| Compound | Space group | System | Method | Calculated smallest direct gap [eV] | experiment |
|---|---|---|---|---|---|
| thenardite (Na2SO4) | Fddd | (010) surface, 7.3 Å film | PBEsol | 4.303 | - |
| vacancy-ordered double perovskite K<sub>2</sub>PtBr<sub>6</sub> | Fm-3m, #225 | (111) slab, 18.3 Å thick | HSE06@PBE | 2.296 | - |
| rhombohedral BiI<sub>3</sub> | R-3, #148 | two-dimensional (2D) nanosheet, layer count 1 | r²SCAN+D3(BJ) | 3.062 | bulk BiI3 (R-3): smallest direct gap = 1.96 eV (single crystal, spectroscopic ellipsometry) |
| monoclinic magnesium vanadium oxide (MgV<sub>2</sub>O<sub>6</sub>) | C2/m, #12 | - | HSEsol | 4.271 | - |
| MgGeAs2 | I-42d | (110) surface, 4.2 Å film | r2SCAN | 1.392 | - |
| BN | P-6m2 | sheet, 5 layers | LDA (VWN) | 4.297 | BN (hexagonal (h-BN), P63/mmc): smallest direct gap = 6.45 eV (film, doped, 300 K, photocurrent excitation spectroscopy) |
| GaAlAsSb | P3m1 | (11-20) surface, 4.2 Å film | GLLB-SC | 2.942 | - |
| GaAl3O6 | R-3 | - | r2SCAN | 5.807 | GaAl3O6 (alloy, R-3c): band gap = 7.88 eV (film, XPS energy-loss onset) |
| monoclinic Sn<sub>2</sub>AsPCl<sub>2</sub> | Pm, #6 | two-dimensional (2D) nanosheet, 2 monolayers | HSE06+D3(BJ)-ATM | 1.033 | - |
| CdZn2Se3 | P3m1 | (11-20) surface, 8.3 Å film | HSE06@PBE | 2.459 | - |
| SnPtS4 | C2/m | - | optB88-vdW | 1.232 | - |
| wurtzite BeO | P6<sub>3</sub>mc, #186 | (10-10) slab, 4.7 Å thick | PBE0@PBE | 7.769 | bulk BeO (P63mc): band gap = 10.4 eV |
| ZnBi | Pbca | (001) surface, 8.2 Å film | r2SCAN | 0.255 | - |
| monoclinic scandium aluminum nitride (Sc<sub>5</sub>AlN<sub>6</sub>) | C2/m, #12 | (100) slab, 19.9 Å thick | HSE06+D3(BJ) | 1.047 | - |
| trigonal Sc<sub>2</sub>Ge<sub>2</sub>S<sub>5</sub> | P-3m1, #164 | - | LDA | 0.870 | - |
| orthorhombic zirconium selenide (ZrSe<sub>2</sub>) | Pca2<sub>1</sub>, #29 | (100) slab, 6.7 Å thick | HSE06@PBE | 1.732 | bulk ZrSe2 (P-3m1): smallest direct gap = 1.61 eV |